Simulation summary

Crystal & Symmetry & Functional & Volume [A^3/atom] & experimental value \\
\hline
Hf2ZnN & Cmcm & r2SCAN & 15 & - \\
Y2NiIn2Sn4 & Cmmm & r2SCAN & 24 & - \\
HgAg4Ge2S7 & Cc, no. 9 & HSE06 & 23 & volume 22.32 Å³/atom (diffraction) \\
CoNb2 & I4/mcm, no. 140 & r2SCAN & 15 & - \\
Sn2Ru & I4/mcm, no. 140 & r2SCAN & 20 & volume 19.37 Å³/atom (diffraction) \\
Pb2OSe & P21/m, no. 11 & r2SCAN & 26 & - \\
Ga8Rh3Ho3 & Immm, no. 71 & r2SCAN & 18 & - \\
Ni3In & P63/mmc & r2SCAN & 13 & - \\
Zn2SrN2 & P-3m1, no. 164 & HSE06 & 13 & - \\
Bi2O6S & C2/c, no. 15 & r2SCAN & 13 & - \\
Ca3Ta2O8 & I41/a & r2SCAN & 13 & - \\
Ca3Tl4 & R-3 & r2SCAN & 29 & - \\
Al4CoSc2Si2 & I4/mmm, no. 139 & r2SCAN & 16 & - \\
NaHgF3 & Pnma & rev-vdW-DF2 & 15 & - \\
IrMgSr2O6 & I4/m, no. 87 & r2SCAN & 12 & - \\
Sn5Cu3Ba2 & Ibam, no. 72 & r2SCAN & 25 & - \\